{"compound": "ZrTiO4", "space_group": "I-4m2", "expt.": "ZrTiO4 (orthorhombic, Pbcn): density 5.15 g/cm³ (theoretical density from unit cell)", "method": "PBEsol", "lattice constant a [Å]": 3.886, "lattice constant c [Å]": 10.13, "density [g/cm³]": 4.408, "mean distance to the nearest neighbour [Å]": 1.979, "shortest distance from Ti to its first shell of neighbours [Å]": 1.964, "longest distance from Ti to its first shell of neighbours [Å]": 1.977}
{"compound": "zinc metasilicate", "space_group": "#72", "system": "(100)-plane biaxial strain: +1%", "expt.": "unstrained ZnSiO3 (ilmenite, R-3): density 5.253 g/cm³ (X-ray density, powder X-ray diffraction)", "method": "PBEsol", "lattice constant a [Å]": 9.215, "lattice constant b [Å]": 11.03, "lattice constant c [Å]": 5.551, "density [g/cm³]": 3.332, "mean distance to the nearest neighbour [Å]": 1.695, "shortest distance from Si to its first shell of neighbours [Å]": 1.630}
{"compound": "hafnia", "space_group": "#205", "expt.": "HfO2 (phase not stated): density 10.2 g/cm³", "method": "r2SCAN", "lattice constant a [Å]": 5.137, "density [g/cm³]": 10.32, "mean distance to the nearest neighbour [Å]": 2.097, "shortest distance from Hf to another atom [Å]": 2.097}
{"compound": "Nb1 O6 Sc1 Sr2", "space_group": "#87", "method": "r2SCAN", "lattice constant a [Å]": 5.674, "lattice constant c [Å]": 8.172, "density [g/cm³]": 5.165, "mean distance to the nearest neighbour [Å]": 2.123, "shortest distance from Sr to its first shell of neighbours [Å]": 2.611, "longest distance from Sr to its first shell of neighbours [Å]": 2.837}
{"compound": "argutite (germania)", "expt.": "a = 4.395, c = 2.86 Å (X-ray diffraction), density 6.286 g/cm³ (rutile, 293 K, X-ray)", "method": "PBE", "lattice constant a [Å]": 4.489, "lattice constant c [Å]": 2.906, "density [g/cm³]": 5.933, "mean distance to the nearest neighbour [Å]": 1.900, "shortest distance from Ge to its first shell of neighbours [Å]": 1.900, "longest distance from Ge to its first shell of neighbours [Å]": 1.950}
{"compound": "Sc3Al2N5", "space_group": "Immm", "system": "-1% biaxial strain in the (001) plane", "method": "PBEsol", "lattice constant a [Å]": 3.015, "lattice constant b [Å]": 4.343, "lattice constant c [Å]": 15.29, "density [g/cm³]": 4.293, "mean distance to the nearest neighbour [Å]": 2.113, "shortest distance from N to its first shell of neighbours [Å]": 2.073}
{"compound": "Ca1 Fe1 O1 S1", "space_group": "#36", "method": "PBE", "lattice constant a [Å]": 3.746, "lattice constant b [Å]": 6.515, "lattice constant c [Å]": 11.09, "density [g/cm³]": 3.535, "mean distance to the nearest neighbour [Å]": 2.080, "shortest distance from O to its first shell of neighbours [Å]": 1.880}
{"compound": "N3 Ti2 Zr1", "space_group": "#12", "method": "r2SCAN", "lattice constant a [Å]": 13.51, "lattice constant b [Å]": 3.090, "lattice constant c [Å]": 6.180, "density [g/cm³]": 6.061, "mean distance to the nearest neighbour [Å]": 2.132, "β of the conventional cell [°]": 103.4}
{"compound": "Ga3 In5 P3 Sb5", "space_group": "#6", "system": "(100)-plane biaxial strain: +1.2%", "method": "r2SCAN", "lattice constant a [Å]": 7.472, "lattice constant b [Å]": 4.397, "lattice constant c [Å]": 14.62, "density [g/cm³]": 5.223, "mean distance to the nearest neighbour [Å]": 2.587, "shortest distance from In to its first shell of neighbours [Å]": 2.592}
{"compound": "chromium(III) telluride", "space_group": "#163", "system": "(0001)-plane biaxial strain: +3%", "expt.": "unstrained Cr2Te3 (P-31c): density 7 g/cm³; unstrained Cr2Te3 (trigonal, P-31c): a = 6.799, c = 12.107 Å (300 K, powder XRD)", "method": "PBEsol", "lattice constant a [Å]": 6.965, "lattice constant c [Å]": 11.63, "density [g/cm³]": 6.620, "mean distance to the nearest neighbour [Å]": 2.707, "shortest distance from Te to its first shell of neighbours [Å]": 2.703, "longest distance from Te to its first shell of neighbours [Å]": 2.764}
{"compound": "Mo1 S8 Ta2 W1", "space_group": "#156", "system": "at 2 gigapascals", "method": "PBE+D3(BJ)", "lattice constant a [Å]": 3.208, "lattice constant c [Å]": 23.53, "density [g/cm³]": 7.112, "mean distance to the nearest neighbour [Å]": 2.427, "shortest distance from Ta to its first shell of neighbours [Å]": 2.440, "longest distance from Ta to its first shell of neighbours [Å]": 2.445}
{"compound": "zincblende Sn0.5Ge0.5", "method": "PBEsol", "lattice constant a [Å]": 6.116, "density [g/cm³]": 5.555, "mean distance to the nearest neighbour [Å]": 2.648}
{"compound": "Al5 Co2", "space_group": "#194", "system": "(0001)-plane biaxial strain: -3%", "expt.": "unstrained Al5 Co2 (D8_11, P63/mmc): a = 7.656, c = 7.593 Å; unstrained Al5 Co2 (P63/mmc): density 4.329 g/cm³ (X-ray)", "method": "r2SCAN", "lattice constant a [Å]": 7.377, "lattice constant c [Å]": 7.636, "density [g/cm³]": 4.666, "mean distance to the nearest neighbour [Å]": 2.320, "shortest distance from Co to its first shell of neighbours [Å]": 2.285, "longest distance from Co to its first shell of neighbours [Å]": 2.772}
{"compound": "ordered CdS0.5Se0.5", "space_group": "#12", "system": "(100)-plane biaxial strain: +1.5%", "method": "PBE", "lattice constant a [Å]": 13.07, "lattice constant b [Å]": 4.026, "lattice constant c [Å]": 7.034, "density [g/cm³]": 6.142, "mean distance to the nearest neighbour [Å]": 2.682, "shortest distance from Cd to its first shell of neighbours [Å]": 2.671}
{"compound": "B-Nb2O5", "space_group": "C2/c", "system": "-1% uniaxial strain along [100]", "expt.": "Nb2O5 (C2/c): a = 12.73 Å (crystal structure determination, on the paper's own axes); unstrained Nb2O5 (B, C2/c): density 5.29 g/cm³ (X-ray)", "method": "PBEsol", "lattice constant a [Å]": 12.66, "lattice constant b [Å]": 4.903, "lattice constant c [Å]": 5.564, "density [g/cm³]": 5.275, "mean distance to the nearest neighbour [Å]": 1.860, "shortest distance from O to its first shell of neighbours [Å]": 1.804}
{"compound": "aluminum antimonide", "space_group": "#216", "system": "at 3 gigapascals", "expt.": "AlSb (F-43m) at ambient pressure: density 4218 kg/m³ (298 K); AlSb (zincblende, F-43m) at ambient pressure: a = 6.14 Å (298 K)", "method": "r2SCAN", "lattice constant a [Å]": 6.073, "density [g/cm³]": 4.411, "mean distance to the nearest neighbour [Å]": 2.630, "shortest distance from Sb to its first shell of neighbours [Å]": 2.630, "longest distance from Sb to its first shell of neighbours [Å]": 2.630, "change in volume [%]": -4.688}
{"compound": "Al1 As1 Ga1 N1", "space_group": "#156", "system": "(0001)-plane biaxial strain: -1%", "method": "PBEsol", "lattice constant a [Å]": 3.485, "lattice constant c [Å]": 6.022, "density [g/cm³]": 4.866, "mean distance to the nearest neighbour [Å]": 2.078, "shortest distance from As to its first shell of neighbours [Å]": 2.319, "longest distance from As to its first shell of neighbours [Å]": 2.484}
{"compound": "CCTO (CCTO)", "expt.": "a = 7.404 Å (diffraction)", "method": "PBEsol", "lattice constant a [Å]": 7.371, "density [g/cm³]": 5.094, "mean distance to the nearest neighbour [Å]": 1.983, "shortest distance from Ca to its first shell of neighbours [Å]": 2.585, "longest distance from Ca to its first shell of neighbours [Å]": 2.585}
{"compound": "Cd1 Co1 O2", "space_group": "#166", "system": "(0001)-plane biaxial strain: +2.4%", "method": "PBEsol", "lattice constant a [Å]": 3.139, "lattice constant c [Å]": 15.62, "density [g/cm³]": 7.603, "mean distance to the nearest neighbour [Å]": 2.186, "shortest distance from O to its first shell of neighbours [Å]": 2.137, "longest distance from O to its first shell of neighbours [Å]": 2.333}
{"compound": "RhPd", "space_group": "R-3m", "system": "+2.25% biaxial strain in the (0001) plane", "method": "PBEsol", "lattice constant a [Å]": 2.773, "lattice constant c [Å]": 26.06, "density [g/cm³]": 12.02, "mean distance to the nearest neighbour [Å]": 2.664, "shortest distance from Pd to its first shell of neighbours [Å]": 2.711, "longest distance from Pd to its first shell of neighbours [Å]": 2.773}
{"compound": "Al1 O3 V1", "space_group": "#161", "system": "treated as non-magnetic", "method": "PBE", "lattice constant a [Å]": 4.910, "lattice constant c [Å]": 13.48, "density [g/cm³]": 4.458, "mean distance to the nearest neighbour [Å]": 1.900}
{"compound": "Fe2 Pd1 Ru1", "space_group": "#123", "method": "PBEsol", "remark": "doubtful", "lattice constant a [Å]": 3.012, "lattice constant c [Å]": 5.718, "density [g/cm³]": 10.22, "mean distance to the nearest neighbour [Å]": 2.552, "shortest distance from Pd to its first shell of neighbours [Å]": 2.592, "longest distance from Pd to its first shell of neighbours [Å]": 3.012}
{"compound": "C5 Hf2 Ta3", "space_group": "#166", "method": "PBEsol", "lattice constant a [Å]": 3.188, "lattice constant c [Å]": 39.07, "density [g/cm³]": 13.91, "mean distance to the nearest neighbour [Å]": 2.245, "shortest distance from C to its first shell of neighbours [Å]": 2.228, "longest distance from C to its first shell of neighbours [Å]": 2.299}
{"compound": "Hf5Al2C3", "space_group": "R-3m", "method": "PBE", "lattice constant a [Å]": 3.287, "lattice constant c [Å]": 51.12, "density [g/cm³]": 10.23, "mean distance to the nearest neighbour [Å]": 2.413, "shortest distance from Al to its first shell of neighbours [Å]": 3.014, "longest distance from Al to its first shell of neighbours [Å]": 3.287}
{"compound": "Ca1 F2 Na2 O1", "space_group": "#123", "system": "uniaxially strained by -0.5% along [001]", "method": "PBE", "lattice constant a [Å]": 4.716, "lattice constant c [Å]": 4.572, "density [g/cm³]": 2.288, "mean distance to the nearest neighbour [Å]": 2.286, "shortest distance from Ca to its first shell of neighbours [Å]": 2.286, "longest distance from Ca to its first shell of neighbours [Å]": 2.358}
{"compound": "Br2 F1 Na1", "space_group": "#123", "system": "at 0.5 gigapascals", "method": "LDA", "lattice constant a [Å]": 3.456, "lattice constant c [Å]": 7.173, "density [g/cm³]": 3.912, "mean distance to the nearest neighbour [Å]": 2.382, "shortest distance from Br to its first shell of neighbours [Å]": 2.333, "longest distance from Br to its first shell of neighbours [Å]": 2.420}
{"compound": "Mo1 Re1 S4", "space_group": "#187", "method": "PBE+D3(BJ)", "lattice constant a [Å]": 3.137, "lattice constant c [Å]": 11.94, "density [g/cm³]": 6.697, "mean distance to the nearest neighbour [Å]": 2.398}
{"compound": "β-indium monoselenide", "system": "(0001)-plane biaxial strain: +1.5%", "expt.": "unstrained InSe (hexagonal, P63/mmc): density 5.55 g/cm³; unstrained InSe (β, P63/mmc): a = 4, c = 16.62 Å (exfoliated flakes, X-ray diffraction)", "method": "PBE+D3(BJ)", "lattice constant a [Å]": 4.088, "lattice constant c [Å]": 16.56, "density [g/cm³]": 5.371, "mean distance to the nearest neighbour [Å]": 2.672, "shortest distance from Se to its first shell of neighbours [Å]": 2.672, "longest distance from Se to its first shell of neighbours [Å]": 2.672}
{"compound": "As4 Ge1 Si1 Sn1", "space_group": "#3", "system": "(001)-plane biaxial strain: -0.5%", "method": "PBE", "lattice constant a [Å]": 5.413, "lattice constant b [Å]": 11.28, "lattice constant c [Å]": 5.697, "density [g/cm³]": 4.955, "mean distance to the nearest neighbour [Å]": 2.475, "shortest distance from Ge to its first shell of neighbours [Å]": 2.497}
{"compound": "As2 Mg1 O8 Si1", "space_group": "#38", "system": "uniaxially strained by +1% along [010]", "method": "r2SCAN", "lattice constant a [Å]": 5.790, "lattice constant b [Å]": 6.459, "lattice constant c [Å]": 7.207, "density [g/cm³]": 4.069, "mean distance to the nearest neighbour [Å]": 1.716, "shortest distance from Si to its first shell of neighbours [Å]": 1.789}
{"compound": "TaAs", "space_group": "I41md", "expt.": "a = 3.435, c = 11.641 Å (body-centered tetragonal)", "method": "PBEsol", "lattice constant a [Å]": 3.432, "lattice constant c [Å]": 11.60, "density [g/cm³]": 12.44, "mean distance to the nearest neighbour [Å]": 2.597}
{"compound": "Ge1 Hf1 Ni1 Si1", "space_group": "#6", "system": "(001)-plane biaxial strain: -1.2%", "method": "PBE", "lattice constant a [Å]": 6.054, "lattice constant b [Å]": 3.031, "lattice constant c [Å]": 6.815, "density [g/cm³]": 8.974, "mean distance to the nearest neighbour [Å]": 2.463, "shortest distance from Si to its first shell of neighbours [Å]": 2.303}